MgZnNa4Si2Se8 [Amm2, #38], under 1 GPa pressure by HSE12s → calculated direct gap Eg,dir 2.306 eV
PdO2F2 [P-1, #2], +2.4% (100) biaxial strain, out-of-plane dimension fixed by rev-vdW-DF2 → calculated direct gap Eg,dir 0.955 eV
MoO3 [Cmcm] by BEEF-vdW (remark: doubtful: it relaxed to a cell whose proportions differ from the given one's by over 8%) → calculated direct gap Eg,dir 0.980 eV; vs expt.: MoO3 (orthorhombic alpha-MoO3, Pnma): smallest direct gap 3.2 eV (nanostructure, diffuse reflectance spectroscopy)
PbSnS2 [P2_1/m, #11] by evGW@r²SCAN → calculated direct gap Eg,dir 1.128 eV
Cs2NaIrO6 [Fm-3m] by SOGGA11-X → calculated direct gap Eg,dir 3.208 eV
MgHfN2 [P3m1, #156], under biaxial strain of -1.5% in the (11-20) plane by r²SCANh → calculated direct gap Eg,dir 4.421 eV
Na2ZnTiTe4 [I-4] by B3LYP → calculated direct gap Eg,dir 2.388 eV
Mg3Cd2BeSe6 [P3m1, #156] by HSE → calculated direct gap Eg,dir 2.299 eV
Hg3BeS2Se2 [Cmm2, #35] by HSE → calculated direct gap Eg,dir 1.174 eV, median energy of optical excitations 4.863 eV
montroydite (mercury(II) oxide) [Pnma, #62], under biaxial strain of -2.4% in the (010) plane by ωB97X → calculated direct gap Eg,dir 7.932 eV
ScB2YN4 [Pmm2, #25] by r²SCAN50 → calculated direct gap Eg,dir 4.219 eV
KLiCrO4 [I-4], +2% biaxial strain in the (001) plane, other dimensions held by GGA-PBEsol → calculated direct gap Eg,dir 3.050 eV